Crystal & Symmetry & System & Method & Remark & Result & expt. \\
\hline
Zr5Mo & P-1 & - & r2SCAN & - & lattice constant a 3.412 Å; lattice constant b 5.803 Å; lattice constant c 7.371 Å; density 6.998 g/cm³; mean distance to the nearest neighbour 2.883 Å; mean distance from Mo to its 8 nearest neighbours 2.857 Å & - \\
Cu2 O3 Sr1 & Cmmm & - & PBEsol & - & lattice constant a 3.917 Å; lattice constant b 11.41 Å; lattice constant c 3.491 Å & a = 3.931, b = 11.563, c = 3.493 Å (powder, diffraction, on the paper's own axes) \\
Ge5 Sn1 & Cmc2_1 & (100) slab, 12.3 Å film, hydrogen-capped & PBEsol & - & surface energy relative to the bulk and H2 molecules 0.353 J/m² & - \\
TaRhCo4 & F-43m & Ni substituting for Co, 1 in 16 & HSE06 & doubtful: the cells may be in different spin or electronic states, so their differences needn't come from the stated change & density of states within about 0.4 eV of the Fermi level 0.315 states/eV per atom; spin polarisation near the Fermi level -21.37 %; net spin moment of the cell 30.55 μB; largest spin moment on one atom 2.193 μB & - \\
Mo1 O6 V2 & P4_2/mnm & (001) slab, 8.2 Å film & PBEsol & - & work function 4.34 eV & - \\
BaSr2CaSe4 & P2/m & Sb substituting for Se (next to 2 Ba, 1 Ca and 3 Sr), 1 in 16 & HSE06 & doubtful & calculated widest gap near the Fermi level 1.231 eV; calculated gap between filled and empty levels 0.816 eV & - \\
Li7 O6 Ta1 & R3 & Mn_Li defect (site 1 of 3), 1 in 14 & PBEsol+DMFT & - & largest lasting moment of a d shell in the paramagnet 4.838 μB; largest instantaneous moment of a d shell 4.855 μB & - \\
ordered Sn0.5Ge0.5 & P-4m2 & Sb_Sn defect (site 1 of 2), 1 in 16 & vdW-DF-cx & - & density of states within about 0.4 eV of the Fermi level 0.168 states/eV per atom & - \\
Hf1 O8 Ta2 Ti1 & Cm & Vac_Ta^{0} defect (site 1 of 2), 36-atom cell, from the pure elements & PBEsol & - & formation energy 1.12 eV & - \\
La3 Sc1 Te6 Y2 & C2/m & Vac_Te^{0} defect (next to 3 La, 2 Sc and 1 Y), 36-atom cell & vdW-DF3-opt2 & - & density of states within about 0.4 eV of the Fermi level 0.700 states/eV per atom & - \\
Cl6 Fr2 Na1 Tl1 & Fm-3m & Li_Na defect, 1 in 4 & r2SCANh & - & calculated widest gap near the Fermi level 3.087 eV; calculated gap between filled and empty levels 2.987 eV & - \\
Na1 O1 & Cmce & (110) slab, 10.7 Å film & MACE-MPA-0 (machine-learned potential) & - & surface energy 0.50 J/m² & - \\
ordered Ge0.75Si0.25 & Pm & Ga_Ge defect (site 3 of 12), 1 in 24 & GFN1-xTB (tight binding) & - & calculated gap between filled and empty levels 0.000 eV & - \\
S1 Se3 Te1 Zn5 & P1 & Te_Zn^{0} defect (next to 2 S, 1 Se and 1 Te), 30-atom cell & HSE06 & - & calculated widest gap near the Fermi level 1.338 eV; calculated gap between filled and empty levels 1.338 eV & - \\
Al8 Cu4 Yb1 & Immm & Cu_Al^{0} defect (10-fold site), 26-atom cell & r2SCAN+SOC & - & density of states within about 0.4 eV of the Fermi level 0.772 states/eV per atom & - \\
Ga2 In2 S3 Se3 & R3 & Zn_Ga defect (site 2 of 2), 12.5% Zn & LDA & - & calculated gap between filled and empty levels 0.000 eV & - \\